| Formula | Space group | System | Functional | Remark | Result | experiment |
|---|---|---|---|---|---|---|
| Ba3O9Ti2Zr | No. 99 | external pressure of 5 GPa | rigid-ion Morse (force field) | - | volume 13.2 Å^3/atom | - |
| zincite (zinc(II) oxide) | - | - | CHGNet 0.3.0 (machine-learned potential) | - | second-order elastic constant C44 30.16 GPa; Poisson's ratio from the Hill-averaged bulk and shear moduli 0.376; isotropic aggregate VP 5.506 km s⁻¹; transverse acoustic velocity vT in polycrystalline form 2.451 km s⁻¹; Debye temperature derived from elastic moduli 355.7 K | C44 = 44 GPa (hexagonal), Poisson's ratio = 0.34, longitudinal speed of sound = 6.4 km/s (300 K), transverse speed of sound = 2.84 km/s (Voigt-Reuss-Hill average of measured elastic constants), Debye temperature = 414 K (calorimetric, T→0 limit from published cryogenic heat capacities) |
| Si4TiZr | No. 22 | +1.6% equibiaxial strain in (010), other strain components zero | r2SCAN | - | average nearest-neighbor distance 2.635 Å; shortest Si–X distance (X in the first shell) 2.613 Å; longest Si–neighbour distance in the first coordination sphere 3.339 Å | - |
| B7N2P3As2 | Imm2 | - | PBEsol | without LO-TO splitting | ω_max(Γ) 881 cm-1 | - |
| boron nitride | - | two-dimensional crystal, +1.5% in-plane biaxial strain | non-SCC DFTB+LJ (tight binding) | - | frequency of the lowest Γ-point optical mode (negative values denote imaginary frequencies) 710.0 cm-1 | - |
| ScVMo2 | P2/m | - | PET-MAD-S 1.6 (machine-learned potential) | without LO-TO splitting | ω_max(Γ) 306 cm-1 | - |
| FeMnO3 | No. 161 | - | PBEsol | doubtful | density of states N(E) averaged over approximately EF ± 0.2 eV 0.517 states/eV per atom; spin polarization near the Fermi level -55.61 % | - |
| As6Ga5In | No. 157 | - | GFN1-xTB (tight binding) | - | volume 24.1 Å^3/atom | - |
| AlGa3O6 | No. 146 | (0001)-plane biaxial strain: +0.8% | r2SCAN | - | strain component in the direction normal to (0001) -0.547 % | - |
| bismuth scandate | No. 161 | - | LDA | - | ΔEf -2.58 eV per atom | - |
| AgBSi | No. 194 | external pressure of 7.5 GPa | PBE | - | density of states N(E) averaged over approximately EF ± 0.2 eV 0.143 states/eV per atom | - |
| Al2SSe | No. 187 | - | r²SCAN+rVV10 | - | directionally averaged hole effective mass (harmonic mean) 0.582 m0 | - |